First-principles data

When In₂FeYb (Cmcm) is calculated with DFT-HSE06 (remark: doubtful: it includes the strain energy of another functional's geometry), the formation energy is -0.12 eV atom⁻¹. We ran DFT-PBEsol on Sn₆AuPt (R3̄) (remark: without LO-TO splitting) and found that its maximum zone-center phonon frequency (no LO-TO splitting) is 174 cm⁻¹. We ran PET-OMAD-S (machine-learned potential) on La2Pt3Hg3 (Amm2) and found that its average volume per atom is 22.1 Å³/atom. We ran PBEsol+SOC on RuPdBaGe₂ (I4̄m2) (in the CaPdRuGe₂ lattice) and found that its N(E) within ~0.2 eV of EF is 0.493 states/eV per atom. We ran DFT-HSE06 on Sn₂AuNi₃Sb (Cm) (+3% (001) biaxial strain) and found that its N(E) within ~0.2 eV of EF is 0.348 states/eV per atom. We ran HSE06+D3 on CO2-III (Cmce) (at 0.5 GPa) and found that its average volume per atom is 14.4 Å³/atom. As measured, CO2 (Pa-3) at ambient pressure has a volume of 14.82 Å³/atom (150 K, diffraction). We ran DFT-HSE06 on CoRu₃WTi₃ (P4mm) and found that its N(E) within ~0.2 eV of EF is 0.241 states/eV per atom, its DOS spin polarization near EF is 16.87 % and its largest atomic spin magnetic moment is 1.905 μB. When Zn₂MgO₃ (P3̄m1) is calculated with DFT-r2SCAN, the average volume per atom is 9.6 Å³/atom. We ran DFT (LDA) on SnZn₂Pt (P6₃/mmc) (in the PtZn₂Ge lattice) (remark: doubtful: the k-mesh, or the interpolation on it, may be too coarse) and found that its N(E) within ~0.2 eV of EF is 0.227 states/eV per atom. When C₅H₁₀N₂Te₂ (C2/c) (under an applied pressure of 6 GPa) is calculated with DFT-HSE06, the calculated lowest direct bandgap is 2.031 eV. We ran DFT-r2SCAN on In₂Cu₂Rh₄BC (I4/mmm) and found that its N(E) within ~0.2 eV of EF is 0.314 states/eV per atom. When IrV₅Si₂ (P4̄m2) is calculated with DFT-PBEsol, the incompressibility is 235 GPa. We ran DFT-PBEsol on Mn₂PdCoFe₄ (I4/mmm) (remark: doubtful) and found that its N(E) within ~0.2 eV of EF is 1.179 states/eV per atom, its DOS spin polarization near EF is -1.03 % and its largest atomic spin magnetic moment is 1.796 μB. When C₇H₈O₂Te (P1̄) is calculated with r2SCAN+D3(BJ), the average volume per atom is 10.6 Å³/atom. We ran HSE06+D3(BJ) on NbTaSe (Imma) and found that its calculated Eg is 0.00 eV. When GeI₃ (R3̄) is calculated with HSE06+D3, the calculated Eg is 2.89 eV.